compound & symmetry & case & experimental value & theory & result \\
\hline
ordered PtGe0.5Si0.5 & Pmn21 & biaxially strained by +0.5% in the (010) plane & - & PBE & electronic DOS in a window of about ±0.2 eV centered on the Fermi energy 0.249 states/eV per atom; strain energy E_s 0.442 meV per atom; avg. in-plane stress (+ = tension) 0.945 GPa \\
t-ZrO2 & - & ε_[001] = -1.5%, uniaxial & - & PBEsol & ⟨ε_⊥⟩ 0.172 % \\
rock-salt CsF & Fm-3m & biaxially strained by +3% in the (001) plane & unstrained CsF (Fm-3m): volume = 27.11 Å³/atom (diffraction) & PBEsol & volume 27.6 A^3/atom \\
Al1 B3 N4 & P-43m & - & - & HSE06@PBE & calculated E_gap 5.00 eV \\
Mo1 S4 Ta1 & P-6m2 & biaxially strained by +2% in the (0001) plane & - & PBE+D3(BJ) & ε_zz (z normal to the (0001) plane) -0.449 % \\
S1 Se3 Ta2 Te4 V2 & - & 2D sheet, at the lattice parameters of Ta2Nb2Se3STe4 & - & PBE & magnetic moment per atom 0.31 μ_B/atom \\
ordered Hf0.5Ti0.5C & P4/mmm & - & - & PBE & electronic DOS in a window of about ±0.2 eV centered on the Fermi energy 0.146 states/eV per atom; G_VRH 177.1 GPa; E_VRH 426.1 GPa; second-order elastic constant C11 469.5 GPa; second-order elastic constant C12 140.3 GPa; second-order elastic constant C13 106.0 GPa \\
Ge2 La3 N3 O4 & Immm & - & - & PBE & calculated density 7.115 g/cm^3; avg. NN distance r_NN 2.144 Å; lattice parameter a 3.795 Å; cell length b 3.881 Å; unit-cell parameter c 21.17 Å; average nearest-neighbor distance at the 5-coordinate Ge site 1.925 Å \\